DFT results

Task: estimate the HSE06+D3 result for GeH3BCl5NSi [P21/m] (at 3 GPa).
Answer: computed band gap Eg 5.98 eV

Q: What does DFT-r2SCAN give for Ge2Ir5Ni2Si2 [P3m1, no. 156]?
A: The cell volume per atom is 14.0 Å³ per atom.

Q: What does DFT-r2SCAN give for TaNbSn4 [I422] (+3% biaxial strain in the (110) plane)?
A: The D(E) averaged from about 0.2 eV below to about 0.2 eV above EF is 0.584 states/eV per atom, the strain-induced change in total energy is 26.88 meV atom⁻¹ and the average in-plane normal stress (+ tensile, − compressive) is 5.873 GPa.

Q: What does BLYP give for anti-NiAs-type niobium mononitride?
A: The cell volume per atom is 11.1 Å³ per atom.
Experimentally, it has a volume of 10.55 Å³/atom (diffraction).

Q: What does SCAN give for Ca3Hf2Te7 [I4/mmm] (remark: doubtful: it includes the strain energy of another functional's geometry)?
A: The E_form is -0.96 eV/atom.

Task: estimate the DFT-PBEsol result for the copper cobalt chromium oxide CuCo2CrO4 [C2/m, no. 12] ((001) plane strained biaxially by +1.6%).
Answer: a 11.66 Å, cell parameter along the b axis 2.893 Å, lattice parameter c 4.859 Å, ρ_calc 6.112 g/cm³, mean nearest-neighbor separation 1.899 Å and shortest Cu–neighbor distance in the first coordination shell 1.896 Å

Task: estimate the DFT-r2SCAN result for the calcium tantalum niobium oxide Ca4TaNbO9 [P3c1, no. 158].
Answer: E_form -3.31 eV/atom

Q: What does BEEF-vdW give for ordered Zr0.75Ti0.25S2 [Cmmm, no. 65]?
A: The cell volume per atom is 22.7 Å³ per atom.

Q: What does DFT-HSE06 give for PbO2 [I41/amd]?
A: The cell volume per atom is 15.7 Å³ per atom.
Measurements on PbO2 (P42/mnm) find a volume of 13.88 Å³/atom (diffraction).

Q: What does DFT-PBEsol give for the scandium tungsten nitride ScWN3 [R3c, no. 161] (constrained to the YWN3 lattice)?
A: The computed band gap Eg is 1.37 eV.

Task: estimate the PET-OMat-S (machine-learned potential) result for BCMg4 [P-3m1, no. 164] (P-3m1 chemical order, 100% hetero-pairs).
Answer: bulk modulus K 70 GPa

Task: estimate the r2SCAN+D3(BJ) result for the tantalum tin sulfide TaSn2S6 [R-3, no. 148].
Answer: cell volume per atom 22.6 Å³ per atom

Q: What does MACE-MPA-0 (machine-learned potential) give for Cd4HgS3Te2 [Cm, no. 8]?
A: The cell volume per atom is 30.1 Å³ per atom.

Task: estimate the SevenNet-l3i5 (machine-learned potential) result for AuCu2Hf2In2Ni [P-4m2, no. 115] (remark: without LO-TO splitting).
Answer: highest phonon wavenumber at q = 0 (without LO–TO splitting) 182 1/cm

Task: estimate the DFT-HSE06 result for Mg2SnHg2Te5 [R3m].
Answer: D(E) averaged from about 0.2 eV below to about 0.2 eV above EF 0.118 states/eV per atom

Q: What does OFR2 give for the chromium iron sulfide CrFe3S4 [P-43m, no. 215] (remark: doubtful)?
A: The D(E) averaged from about 0.2 eV below to about 0.2 eV above EF is 0.830 states/eV per atom, the degree of spin polarisation around EF is -90.84 % and the max. atomic spin moment ms is 2.839 Bohr magnetons.

Task: estimate the DFT-HSE06 result for Ag2Se3Si [Cc, no. 9] (at a pressure of 6 GPa).
Answer: computed band gap Eg 2.17 eV

Q: What does GLLB-SC give for hexagonal gallium(III) phosphide (at a pressure of 2 GPa) (remark: doubtful)?
A: The electron band mass is 0.19 m_e.
Experiment gives GaP (zincblende, F-43m) at ambient pressure an electron mass of 0.35 m_e (X minimum).

Task: estimate the DFT-r2SCAN result for K4NiO4 [C2/m] (spins alternating (001) planes).
Answer: cell volume per atom 17.5 Å³ per atom

Task: estimate the PET-OMat-S (machine-learned potential) result for AgAuNiBi intermetallic [P3m1, no. 156].
Answer: E_form 0.27 eV/atom

Task: estimate the DFT-r2SCAN result for Sn3CdS4 [P-43m].
Answer: mh* (harmonic average over directions) 0.632 m_e and median of the optical transition energies 4.134 eV

Q: What does DFT-r2SCAN give for FeCo2Ni intermetallic [I4/mmm, no. 139]?
A: The total magnetic moment per atom is 1.78 μB per atom.

Q: What does CHGNet 0.3.0 (machine-learned potential) give for V5Ge3 [P63/mcm] (+3% biaxial strain in the (0001) plane)?
A: The strain-induced change in total energy is 13.13 meV atom⁻¹ and the average in-plane normal stress (+ tensile, − compressive) is 4.958 GPa.

Q: What does DFT-HSE06 give for BaAu3Ni2 intermetallic [P6/mmm, no. 191]?
A: The c44 is 51.01 GPa, the polycrystalline Poisson's ratio ν (Hill average) is 0.318, the longitudinal sound velocity vl (polycrystalline) is 3.599 km/s, the S-wave velocity of the polycrystalline material is 1.861 km/s and the Debye temperature (elastic) is 231.9 K.